1. Fe3Hf4Ir in P4/mmm, tetragonal: HSE (remark: doubtful) volume 17 A^3/atom
2. CuGaHg2S4 in I-42m, tetragonal: GAM volume 24 A^3/atom
3. AgMgSr2 in P2_1/m, monoclinic: GGA-PBEsol volume 34 A^3/atom
4. Ni3Ti2 in Cmcm, orthorhombic: GGA-PBEsol volume 12 A^3/atom
5. CoLa2RhSr2 in Amm2, orthorhombic, 1 + 1 superlattice: r2SCAN+rVV10 volume 31 A^3/atom
6. CoMoRu in P6_3/mmc, hexagonal: MACE-MPA-0 (machine-learned potential) volume 13 A^3/atom
7. Ir2NiPt in I-4m2, tetragonal: r²SCAN volume 14 A^3/atom
8. Ti2TaNbC3 in Cm, 1 + 1 superlattice: GGA-PBEsol volume 12 A^3/atom
9. Ni2PdPtSi2 in P4mm, tetragonal, 1 + 1 superlattice: HSE volume 12 A^3/atom
10. Mg2ZnCdSSe3 in Cm, 2 + 2 superlattice: PET-OMAD-S (machine-learned potential) volume 25 A^3/atom
11. half-Heusler PtSbTm: GGA-PBEsol volume 23 A^3/atom
12. CrMn2Ti2W in P4mm, tetragonal, 1 + 1 superlattice: PET-OMat-S (machine-learned potential) volume 14 A^3/atom
13. NiAs-type IrSn: r²SCAN volume 19 A^3/atom [experiment: volume = 19.05 Å³/atom (diffraction)]
14. 3R-AlCuO2: LDA volume 10 A^3/atom [experiment: volume = 10.04 Å³/atom (diffraction)]
15. LuNi4Sb2Y in P-3m1, trigonal, 2 + 2 superlattice: PET-OMat-S (machine-learned potential) volume 17 A^3/atom
16. AlNbTaW in P4mm, tetragonal, 1 + 1 superlattice: r²SCAN volume 17 A^3/atom